We ran r2SCAN meta-GGA on ordered Cd0.2Zn0.8O in R3m, rhombohedral and found that its volume is 12.6 Å³ per atom.
We ran HISS on ordered PbGe1.5Si1.5 in Amm2, orthorhombic and found that its volume is 25.0 Å³ per atom.
When La2Ru4ZnGe3 in P-4m2, tetragonal is calculated with r2SCAN meta-GGA, the volume is 18.6 Å³ per atom.
Measurements on unstrained MgTa2O6 (P42/mnm) find a volume of 11.38 Å³/atom (diffraction). When MgTa2O6 in P4_2/mnm, tetragonal (ε_[110] = +0.8%, uniaxial) is calculated with r2SCAN meta-GGA, the volume is 11.5 Å³ per atom.
When NaAlAsH in P6_3mc, hexagonal (3 GPa) is calculated with PBEsol+D3(BJ)-ATM, the volume is 16.4 Å³ per atom.
We ran PET-OMAD-S (machine-learned potential) on La3Rh2In3 in P-62m, hexagonal and found that its volume is 24.6 Å³ per atom.
When Ni3PtN in Pm-3m, cubic is calculated with GGA-PBEsol, the volume is 10.5 Å³ per atom.
In experiments on unstrained VNi3 (I4/mmm), the volume is 11.14 Å³/atom (diffraction). We ran r2SCAN meta-GGA on D022 VNi3 in I4/mmm, tetragonal (biaxial ε_∥ = -0.75%, (001) plane) and found that its volume is 10.8 Å³ per atom.
We ran GGA-PBEsol on KRbGa2Te4 in I422, tetragonal and found that its volume is 32.0 Å³ per atom.
When GaAl3N2As2 in P3m1 is calculated with HSE06 hybrid DFT, the volume is 16.3 Å³ per atom.
We ran DFT-LDA on MoCl6 in P-31m, trigonal (2 GPa) and found that its volume is 20.4 Å³ per atom.
In the lab, KSrCO3F (P-6m2) shows a volume of 16.07 Å³/atom (293 K, diffraction). We ran SevenNet-l3i5 (machine-learned potential) on KSrCO3F in P-6m2, hexagonal and found that its volume is 16.7 Å³ per atom.
We ran r²SCAN-L on ZrAuZn in P6_3/mmc, hexagonal and found that its volume is 17.8 Å³ per atom.
We ran MACE-MPA-0 (machine-learned potential) on ZrNi3B in Pm-3m, cubic and found that its volume is 12.3 Å³ per atom.
We ran r2SCAN meta-GGA on Mg2BN2Br in C2/c (at 4 GPa) and found that its volume is 14.6 Å³ per atom.
We ran r2SCAN meta-GGA on Co2CdGe2 in P-3m1, trigonal and found that its volume is 14.8 Å³ per atom.